Calculated properties

Crystal, Symmetry, System, Theory, Remark, Result, measured
Ag2Te3, No. 43, under +3.6% shear between [001] and [100], DFT-PBEsol, -, density of states within about 0.2 eV of the Fermi level 0.128 states/eV per atom; energy relative to the unstrained cell 1.930 meV/atom; shear stress 0.585 GPa, -
CaAgZnSi2, No. 22, F222 ordering, hybrid DFT (HSE06), doubtful: it includes the strain energy of another functional's geometry, energy relative to the I-4m2 order -0.740 meV/atom, -
ZrHfSiGe, Pmmm, -, rev-vdW-DF2, -, density of states within about 0.2 eV of the Fermi level 0.408 states/eV per atom; mean Fermi velocity 4.400 10⁵ m/s, -
chalcopyrite AgInTe2, -, (100) in-plane biaxial strain of +1%, HSEsol, -, computed smallest direct gap 0.863 eV, "unstrained AgInTe2 (I-42d): smallest direct gap = 1.12 eV (300 K, absorption)"
HfZrNbN3, No. 156, -, PET-OMat-S (machine-learned potential), -, elastic constant C44 173.4 GPa; Poisson's ratio (Hill average) 0.295; longitudinal speed of sound in a polycrystal 6.572 km/s; transverse speed of sound in a polycrystal 3.546 km/s; elastic Debye temperature 520.4 K, -
BaOsN3, No. 26, using the BaFeN3 cell parameters, vdW-DF-C09, -, density of states within about 0.2 eV of the Fermi level 0.294 states/eV per atom, -
MnFe5In4, No. 123, -, DFT-PBEsol, -, volume 14.5 Å³/atom, -
Hf5MoCo4, No. 123, under +4.5% shear between [100] and [001], DFT (LDA), -, density of states within about 0.2 eV of the Fermi level 1.016 states/eV per atom; spin polarisation near the Fermi level -0.99 %; largest spin moment on one atom 0.431 μB, -
Cs3In3Sb2, No. 166, -, hybrid DFT (HSE06), -, computed band gap 0.00 eV, -
Cr3C, Pnma, -, PET-OMat-S (machine-learned potential), -, energy of formation -0.13 eV/atom, -
C6H8N10O10, P-1, +0.8% biaxial strain in the (010) plane, B3PW91, -, computed smallest direct gap 3.977 eV, -
SiH2Br2, C2/c, -, HSE06+D3, -, computed smallest direct gap 6.239 eV; hole mass (harmonic mean over directions) 3.351 m_e, -
CsKSF6, No. 149, -, DFT (r2SCAN), doubtful, hole mass (harmonic mean over directions) 4.384 m_e, -
In3PAs2, No. 164, -, hybrid DFT (HSE06), doubtful, density of states within about 0.2 eV of the Fermi level 0.344 states/eV per atom, -
Au2ZnGa3, No. 224, -, hybrid DFT (HSE06), doubtful, density of states within about 0.4 eV of the Fermi level 0.303 states/eV per atom, -
In7NAs6, R3m, +0.8% biaxial strain in the (0001) plane, DFT-PBEsol, -, volume 26.6 Å³/atom, -
CrMoRu6, No. 187, -, MACE-MPA-0 (machine-learned potential), -, volume 14.0 Å³/atom, -
MnNiSn, No. 216, -, DFT-PBEsol, -, bulk modulus 111 GPa, -
HfFe2B2, No. 139, (001) in-plane biaxial strain of +1.5%, mBEEF, -, "density of states within about 0.4 eV of the Fermi level 0.362 states/eV per atom; largest spin moment on one atom 1.882 μB; energy relative to the unstrained cell 7.537 meV/atom; mean in-plane stress, positive in tension 7.959 GPa", -
Mg2RhAl3, R-3m, at 10 GPa, DFT-PBEsol, -, computed band gap 0.00 eV, -
AgSnBi, No. 215, -, DFT (r2SCAN), -, lattice constant a 6.900 Å; density 8.808 g/cm³; mean distance to the nearest neighbour 2.944 Å, -
SrTa2P2O11, No. 8, -, DFT (r2SCAN), -, mean electron mass 1.04 m_e, -
Hg3Mg5S7Se, No. 156, -, PBE0@PBE, -, computed band gap 2.20 eV, -
Hf3MoC4, No. 139, -, PET-OMAD-S (machine-learned potential), -, shear modulus (Hill average) 155.9 GPa; Young's modulus (Hill average) 386.6 GPa; elastic constant C11 544.5 GPa; elastic constant C12 105.6 GPa; elastic constant C13 96.06 GPa; elastic constant C33 543.3 GPa, -
BaPbAl4Se4Te4, No. 21, -, DFT-PBEsol, -, mean electron mass 1.14 m_e, -
HfZrRuCo, No. 216, -, optB88-vdW, -, volume 16.6 Å³/atom, -
SrCaPb2S4, No. 74, -, DFT-PBEsol, doubtful, hole mass (harmonic mean over directions) 0.535 m_e, -
Ni, No. 225, -1.5% [111] uniaxial strain, OFR2, -, volume 10.3 Å³/atom, unstrained Ni (Fm-3m): volume = 10.94 Å³/atom (diffraction)
Y3Co2Zn, No. 123, -, DFT-PBEsol, -, net moment 0.10 μB/atom, -
KYIn2Cl6, No. 146, "R3 configuration, 60% heteroatomic pairs", DFT (r2SCAN), doubtful: a label or description may not fit the structure that was computed, energy relative to the R3 order with 100% unlike pairs 10.37 meV/atom, -
SrMg2NiF8, No. 10, 120° spiral spin structure, DFT (r2SCAN), -, largest spin moment on one atom 1.731 μB; energy relative to the parallel start -0.359 meV per Ni atom, -
α-MoTe2, -, -, rVV10, -, hole mass (harmonic mean over directions) 1.427 m_e, -